{"formula": "CrMnRh6", "sg": "P4/mmm, #123", "case": "substitutional vanadium impurity at the chromium site, 1 in 4", "xc": "GAM", "density of states N(E) averaged over approximately E_F ± 0.4 eV [states/eV per atom]": 1.110, "spin polarization ratio near the Fermi energy [%]": 25.82, "cell spin magnetic moment [μB]": 16.36, "max. atomic spin moment m_s [μB]": 3.581}
{"formula": "HfPd2Ag", "sg": "P4/mmm, #123", "case": "neutral hydrogen interstitial defect (H_i), 32-atom cell", "xc": "HISS", "density of states N(E) averaged over approximately E_F ± 0.4 eV [states/eV per atom]": 0.259}
{"formula": "Mn4CoCu7Al4", "sg": "P-43m, #215", "xc": "r2SCAN", "remark": "doubtful: it includes the strain energy of another functional's geometry", "ΔE_f [eV per atom]": -0.2}
{"formula": "BaSr2RhO5 (010)", "sg": "Immm, #71", "case": "11.9 Å film", "xc": "r2SCAN+D3(BJ)-ATM", "density of states N(E) averaged over approximately E_F ± 0.2 eV [states/eV per atom]": 0.184, "spin polarization ratio near the Fermi energy [%]": -87.20, "max. atomic spin moment m_s [μB]": 0.769}
{"formula": "Ba3W2O9", "sg": "R-3m, #166", "xc": "LDA", "theoretical largest energy gap near the Fermi level [eV]": 2.686, "theoretical gap between the highest occupied and lowest unoccupied levels [eV]": 2.686}
{"formula": "Nb3VMo2Si4", "sg": "Amm2", "xc": "HSE06", "mean atomic volume [Å³ per atom]": 15}
{"formula": "La3CrAlS7", "sg": "P6_3, #173", "xc": "HSE06", "theoretical gap between the highest occupied and lowest unoccupied levels [eV]": 1.809, "max. atomic spin moment m_s [μB]": 3.598}
{"formula": "La3Cu8Zn", "sg": "P3m1, #156", "case": "neutral lanthanum-on-copper antisite defect (LaCu) (next to 6 Cu and 6 La), 36-atom cell, from the pure elements", "xc": "PBEsol", "formation energy [eV]": 1.5}
{"formula": "C15 ZrMo2", "sg": "Fd-3m, #227", "case": "neutral vacant zirconium site (VZr), 24-atom cell, Zr-rich", "xc": "r2SCAN", "formation energy [eV]": 5.8}
{"formula": "Ta2CrB6", "sg": "P6/mmm, #191", "case": "substitutional carbon impurity at the boron site (CB) (site 1 of 2), 1 in 24", "xc": "PBEsol", "density of states N(E) averaged over approximately E_F ± 0.4 eV [states/eV per atom]": 0.402, "spin polarization ratio near the Fermi energy [%]": 25.55, "cell spin magnetic moment [μB]": 7.127, "max. atomic spin moment m_s [μB]": 1.707}
{"formula": "TiIrGe", "sg": "Pnma, #62", "xc": "r2SCAN+rVV10", "density of states N(E) averaged over approximately E_F ± 0.4 eV [states/eV per atom]": 0.640}
{"formula": "Ga4SnSb2Se", "sg": "I-42m, #121", "case": "substitutional tellurium impurity at the antimony site (TeSb), 1 in 8", "xc": "AM05", "remark": "doubtful: it includes the strain energy of another functional's geometry", "energy of substitution [eV]": 0.0}
{"formula": "SrLa4", "sg": "I4/mmm", "case": "Ta substituting for Sr, 1 in 5", "xc": "HSE06", "density of states N(E) averaged over approximately E_F ± 0.4 eV [states/eV per atom]": 1.218}
{"formula": "K2PdF3Cl", "sg": "Amm2", "case": "neutral Pd vacancy, 28-atom cell", "xc": "r2SCAN", "average outward movement of the atoms coordinating the defect site [Å]": 0.351, "largest host-atom relaxation distance [Å]": 0.764}
{"formula": "orthorhombic perovskite scandium aluminate", "xc": "HISS", "theoretical energy gap [eV]": 7.6}
{"formula": "Cd5ZnSe6 (10-10)", "sg": "P31m, #157", "case": "19.1 Å film", "xc": "r2SCAN", "E_vac − E_VBM [eV]": 5.9}
{"formula": "Sc2CF2", "sg": "P-3m1, #164", "xc": "vdW-DF3-opt1", "remark": "doubtful", "harmonic average of the effective mass of holes over crystal directions [m_e]": 1.058}
{"formula": "ScRuIn", "sg": "P-62m, #189", "xc": "PBEsol", "bulk elastic modulus [GPa]": 126}
{"formula": "Mg5RhAg", "sg": "P4/mmm", "xc": "HSE06", "density of states N(E) averaged over approximately E_F ± 0.4 eV [states/eV per atom]": 0.341}
{"formula": "monoclinic silver carbonate", "xc": "r2SCAN", "lattice constant a [Å]": 3.174, "cell parameter along the b axis [Å]": 9.658, "unit-cell parameter c [Å]": 4.906, "ρ [g/cc]": 6.101, "mean distance to the closest neighbouring atom [Å]": 1.599, "lattice angle β of the conventional cell [degrees]": 93.61, "experiment": "a = 4.852, b = 9.553, c = 3.255 Å (diffraction structure refinement, on the paper's own axes), density = 6077 kg/m³, or 6.077 g/cm³ (298 K)"}
{"formula": "Mo5CuAl2", "sg": "P-4m2, #115", "case": "neutral vacant aluminum site (VAl), 32-atom cell", "xc": "r2SCAN", "average outward movement of the atoms coordinating the defect site [Å]": -0.027, "largest host-atom relaxation distance [Å]": 0.060}
{"formula": "HfS3 (hafnium trisulfide)", "sg": "P2_1/m, #11", "xc": "TASK", "electron band mass [m_e]": 0.66}
{"formula": "Hf2ZrMo3N6 (10-10)", "sg": "P-62m, #189", "case": "8.8 Å film", "xc": "PET-OMat-S (machine-learned potential)", "surface energy [J/m²]": 1.9}
{"formula": "La4RhIn (001)", "sg": "C2/c, #15", "case": "8.4 Å film", "xc": "HSE06", "density of states N(E) averaged over approximately E_F ± 0.2 eV [states/eV per atom]": 0.951}
{"formula": "Sc2HfZr2Co2", "sg": "P1, #1", "xc": "PET-OMat-S (machine-learned potential)", "ΔE_f [eV per atom]": -0.2}
{"formula": "ordered Mg2In2.5Ga0.5", "case": "slab cut parallel to the (001) plane, about 14 Å thick (on the ordered crystal's own axes), with Pb for the outermost In", "xc": "r2SCAN", "density of states N(E) averaged over approximately E_F ± 0.2 eV [states/eV per atom]": 0.413}
{"formula": "Al2GeO5", "sg": "Cmcm, #63", "xc": "HSE06", "lattice constant a [Å]": 3.572, "cell parameter along the b axis [Å]": 9.336, "unit-cell parameter c [Å]": 9.430, "ρ [g/cc]": 4.364, "mean distance to the closest neighbouring atom [Å]": 1.824, "shortest interatomic contact [Å]": 1.784}
{"formula": "HfTiP", "sg": "P31m, #157", "case": "neutral vacant phosphorus site (VP) (next to 3 Hf and 6 Ti), 27-atom cell", "xc": "optB88-vdW", "density of states N(E) averaged over approximately E_F ± 0.4 eV [states/eV per atom]": 0.624}
{"formula": "Sb2S2Se", "sg": "C2/m", "case": "As substituting for S (3-fold site), 1 in 12", "xc": "HSE06+D3(BJ)", "theoretical largest energy gap near the Fermi level [eV]": 1.172, "theoretical gap between the highest occupied and lowest unoccupied levels [eV]": 0.000, "experiment": "Sb2S2Se (alloy, Pnma): band gap = 1.42 eV (film, optical transmission)"}
{"formula": "B1 zirconium carbide", "case": "substitutional gadolinium impurity at the zirconium site (GdZr), 1 in 16", "xc": "r2SCAN", "density of states N(E) averaged over approximately E_F ± 0.4 eV [states/eV per atom]": 0.163, "spin polarization ratio near the Fermi energy [%]": -0.07, "cell spin magnetic moment [μB]": 6.946, "max. atomic spin moment m_s [μB]": 6.758}
{"formula": "ordered Hf0.5Zr0.5Se5", "sg": "Amm2, #38", "xc": "rVV10", "highest zone-center phonon frequency of the computed cell [cm^-1]": 282.1, "energy of mixing ΔE_mix (reference states: ZrSe5 and HfSe5, both in space group Cmcm) [meV/atom]": 0.051}
{"formula": "Rh3Sn", "sg": "I4/mmm, #139", "case": "substitutional cadmium impurity at the tin site (CdSn), 1 in 8", "xc": "r2SCAN", "density of states N(E) averaged over approximately E_F ± 0.4 eV [states/eV per atom]": 1.025}